With LDA, we obtain for trigonal SrCu2GeSb2 in P-3m1 (on the lattice of SrCu2SnSb2) a DOS near EF (about ±0.2 eV) of 0.163 states/eV per atom.

Calculations on triclinic Cu2CdHfSe4 in P1 with revM06 yield a calculated band gap Eg of 2.31 eV.

With r²SCAN, we obtain for Nb3Rh in Pm-3n a DOS near EF (about ±0.2 eV) of 0.657 states/eV per atom, a modulus of rigidity (Hill average) of 93.66 GPa, a modulus of elasticity (Hill average) of 245.3 GPa, a single-crystal elastic constant C11 of 400.6 GPa, a single-crystal elastic constant C12 of 121.5 GPa and a single-crystal elastic constant C44 of 71.35 GPa.

With mBEEF, we obtain for cubic Ca2Pd6B in Fm-3m a calculated band gap Eg of 0.00 eV.

With r²SCAN, we obtain for cubic HfCo2Sn in Pm-3m a spin polarisation of the electronic states near the Fermi level of 76.78 % and a highest spin magnetic moment among all atomic sites of 1.216 Bohr magnetons.

With LAK, we obtain for Ba4BiTe2I in I4/mmm a harmonic mean of the directional hole effective masses of 0.389 m0.

With r²SCAN, we obtain for tetragonal Tl2PBi in I-42d (+4.5% shear strain between [001] and [110]) a mean nearest-neighbor separation of 2.721 angstrom, a shortest Tl–neighbor distance in the first coordination shell of 2.643 angstrom and a longest Tl bond length in the first coordination shell of 2.999 angstrom.

Calculations on orthorhombic Mn2Ru2PdPt5Ni6 in Fmm2 with PBEsol yield a DOS near EF (about ±0.4 eV) of 1.313 states/eV per atom, a spin polarisation of the electronic states near the Fermi level of -2.86 % and a highest spin magnetic moment among all atomic sites of 3.590 Bohr magnetons.

With HSE06, we obtain for tetragonal MgCdZn2Te4 in I-4m2 a calculated band gap Eg of 0.00 eV.

Calculations on trigonal Hf2TaMoS8 in P3m1 with rVV10 yield a bulk modulus of 44 GPa.

With PET-OMat-S (machine-learned potential), we obtain for cubic Y3PbB in Pm-3m (remark: without LO-TO splitting) a maximum zone-center phonon frequency (no LO-TO splitting) of 394 cm⁻¹.

Calculations on orthorhombic TaTiCo10 in Pmmm with SevenNet-0 (machine-learned potential) yield a lowest optical-branch frequency at the BZ center (negative for an imaginary mode) of 91.49 cm⁻¹.

Calculations on orthorhombic TaNb3Au8 in Immm with r²SCAN yield a heat of formation of -0.14 eV atom⁻¹.

Calculations on SrCu3Ge4O12 in Im-3 with HSE06 yield a calculated band gap Eg of 3.77 eV.

Calculations on La2Zr2O7 in Fd-3m with HSE06 yield a heat of formation of -3.72 eV atom⁻¹. When it is measured, the formation enthalpy is -4102 kJ/mol (powder, 298 K, high-temperature oxide melt drop solution calorimetry).

Calculations on Sc2Rh4ZnIn in R-3m with HSE06 yield a DOS near EF (about ±0.2 eV) of 0.256 states/eV per atom.